Simulation summary

- SrCd2As2 (space group P-3m1), (0001) surface, 7.3 Å film: PBEsol E_vac − E_CBM 3.99 eV
- LiInTi₂O₆ (lithium indium titanium oxide) (space group R3), neutral vacant titanium site (Va(Ti)) (site 1 of 2), 40-site supercell: PBEsol total spin magnetic moment of the cell 4 Bohr magnetons, maximum spin magnetic moment on a single atom 0.566 Bohr magnetons
- ZrSn₂S₆ (zirconium tin sulfide) (space group C2/m), two-dimensional (2D) nanosheet, 1-layer: LDA E_vac − E_VBM 6.72 eV
- ScGa₂AlO₆ (scandium gallium aluminum oxide) (space group R3): B3LYP computed largest spacing between adjacent energy levels near the Fermi level 6.177 eV, computed occupied-unoccupied gap 6.177 eV
- ZnI2O6 (space group P3): PBEsol+D3 effective mass of electrons 0.78 m₀
- GaAl₂BAs₄ (space group Pm), neutral vacant arsenic site (Va(As)) (site 2 of 4), relative to the pure elements, supercell of 32 atoms: PBEsol (remark: doubtful: it includes the strain energy of another functional's geometry) formation enthalpy 3.21 eV
- L1₂-ordered AgPt₃: PET-OMAD-S (machine-learned potential) volume per atom 15.3 Å³/atom; vs lab value: volume 14.83 Å³/atom (diffraction)
- Hf₂VS₄Se₂ (space group Cm), two-dimensional (2D) nanosheet, 2 monolayers: PBE+D3(BJ) cleavage energy Ecl 0.48 J/m²
- Sr₂ZrTiO₆ (strontium zirconium titanium oxide) (space group I4/m), (100) facet, t_film = 11.2 Å: PBEsol computed bandgap 3.02 eV
- ordered Mg₀.₂Zn₀.₈O (space group R3m), neutral vacant oxygen site (Va(O)) (site 1 of 5), relative to the pure elements, supercell of 30 atoms: MACE-MPA-0 (machine-learned potential) formation enthalpy 5.85 eV
- Al₅InN₆ (aluminum indium nitride) (space group P31m), (101̄0) facet, t_film = 4.8 Å: PBE E_vac − E_VBM 5.58 eV
- GeSi2N4 (space group Pm), Ga substituting for Ge (site 1 of 2), 1 in 4: LDA (remark: doubtful) total spin magnetic moment of the cell 0.000 Bohr magnetons, maximum spin magnetic moment on a single atom 0.000 Bohr magnetons
- intermetallic In₃Sr (space group P6₃/mmc), (0001) facet, t_film = 5.0 Å: PBE electron work function 3.40 eV
- BiTeCl (space group P6₃mc), neutral antisite bismuth on the tellurium sublattice (Bi(Te)), biaxially strained by -1% in the (0001) plane (ordered-cell indices), supercell of 24 atoms: PBEsol+D3 computed largest spacing between adjacent energy levels near the Fermi level 1.017 eV, computed occupied-unoccupied gap 0.000 eV; vs lab value: undoped BiTeCl (polar hexagonal layered, P63mc): band gap 0.7 eV (optical spectroscopy)
- HfSe2, sheet: PBE E_vac − E_CBM 4.94 eV
- TaW₂Si₆ (tantalum tungsten silicide) (space group C2/m), hafnium substitutional on tantalum (Hf(Ta)), site fraction 1/5: rVV10 (remark: doubtful: it includes the strain energy of another functional's geometry) energy of substitution 0.29 eV
- In₂Te₂S (space group Cm), cadmium substitutional on indium (Cd(In)) (next to 1 S and 3 Te), site fraction 1/12: PBE energy of substitution -0.03 eV
- MgGeO3 (space group C2/m), (100) surface, 18.5 Å film: PBEsol average distance from each atom to its closest neighbor 1.810 Å, vertical distance between the film's topmost and bottommost nuclei 18.37 Å, separation of the closest pair of atoms 1.718 Å
- Cd₂AsI (space group R3m), (112̄0) facet, t_film = 9.0 Å: PET-OMat-S (machine-learned potential) surface energy 0.14 J/m²
- GaAl₂Sb₃ (gallium aluminum antimonide) (space group Imm2), (010) facet, t_film = 13.0 Å: HSE06 E_vac − E_CBM 3.91 eV
- CuSnO₂ (copper tin oxide) (space group P4mm): r2SCAN (remark: doubtful) N(E) within ~0.4 eV of EF 0.331 states/eV per atom
- ordered SnS₁.₇₅Se₀.₂₅ (space group Cm): PBE+D3(BJ) (remark: doubtful) orientationally averaged effective hole mass (harmonic average) 0.589 m₀
- HfSnGe₂O₈ (space group C2), neutral vacant germanium site (Va(Ge)) (site 1 of 2), relative to the pure elements, supercell of 24 atoms: PBEsol (remark: doubtful: it relaxed to a cell whose proportions differ from the given one's by over 8%) formation enthalpy 10.83 eV
- NaNCO (space group R3m): PBE computed min. direct gap 4.858 eV